Computed values

Crystal  Symmetry  System  Theory  Result  experimental value
UTcC2  Pnma  -  r2SCAN  bulk modulus B 258 GPa  -
Zr5CuIn3  P-62m  without spin polarization  r2SCAN  formation energy per atom -0.33 eV atom⁻¹  -
AgHg2GaTe4  I-42m  temperature: 300  Boltzmann equation in PET-MAD, on a structure that the potential relaxed and DFT didn't  mean relative phonon linewidth at room temperature (BTE, machine-learning potential) 8.05 %  -
MgZn3Se4  I-42m  -  full matrix elements in PBEsol, on HSE06's bands  electron mobility calculated with full electron–phonon matrix elements 600 cm2/V·s  -
spinel HgIn2S4  -  -  HSE06 with spin-orbit coupling where it matters, over all directions  electron band mass 0.11 m₀  -
KNa2ErI6  C2  -  r2SCAN+rVV10  hydrostatic piezoelectric strain constant 1.4 pC/N; lowest principal piezoelectric d coefficient (E ∥ polar axis) -2.98 pC/N; largest squared coupling factor of the thickness-shear mode 0.9 %  -
tellurantimony (Sb2Te3)  -  without spin polarization  r2SCAN+D4  volume per atom 33.1 Å³/atom  Sb2Te3 (R-3m): volume = 31.24 Å³/atom (diffraction)
KLiTe  P4/nmm  -  r2SCAN's bands fitted to HSE06's (with spin-orbit coupling)  HSE06+SOC band gap of the bands used 3.40 eV  -